Computed values

A sheet of MgSn3O4 in Pmm2 (1 layer) was studied in PBE+D3(BJ) (remark: doubtful), where its electron affinity (EA) equals 2.7 eV.
the InAlN2 (11-20) surface in P3m1 (9.9 Å film) was studied in DFT (PBE), where its electron affinity (EA) equals 4.0 eV.
the 2H-silicon carbide (11-20) surface in P63mc (9.3 Å film, hydrogen-capped) was studied in WC, where its electron affinity (EA) equals 2.3 eV.
Within HSEsol, a (101)-oriented film of RbInTe2 (about 8 Å thick, with K for the outermost Rb) is found to have an electron affinity (EA) of 3.2 eV.
Within DFT (PBE), the rock-salt strontium telluride (110) surface (11.7 Å film) is found to have an electron affinity (EA) of 2.6 eV. Experiment gives SrTe (Fm-3m) an electron affinity of 2.4 eV (temperature dependence of conductivity and thermionic emission).
Within r2SCAN+rVV10, an ultrathin sheet of arsenic selenide (As2Se3) in P21/c (2 layers) is found to have an electron affinity (EA) of 4.0 eV.
The (11-20) surface of SnSi2 in P-3m1 (4.1 Å film, hydrogen-capped) was studied in r2SCAN meta-GGA, where its electron affinity (EA) equals 3.0 eV.
Within PW91, the wurtzite zinc telluride (10-10) surface (15.1 Å film) is found to have an electron affinity (EA) of 3.8 eV. Measurements on ZnTe (F-43m) find an electron affinity of 3.53 eV.
A (100) slab of hafnia (HfO2) in P42/nmc (8.9 Å film) was studied in DFT (PBEsol), where its electron affinity (EA) equals 1.8 eV. In the lab, HfO2 (phase not stated) shows an electron affinity of 2.5 eV.
Within r2SCAN+rVV10, the SnGeSTe (11-20) surface in R3m (8.3 Å film) is found to have an electron affinity (EA) of 4.0 eV.
Within WC, a sheet of Pb2SSe (remark: doubtful) is found to have an electron affinity (EA) of 3.1 eV.
A sheet of SnGeSeTe in Pm (1 layer) was studied in DFT (PBE) (remark: doubtful), where its electron affinity (EA) equals 3.4 eV.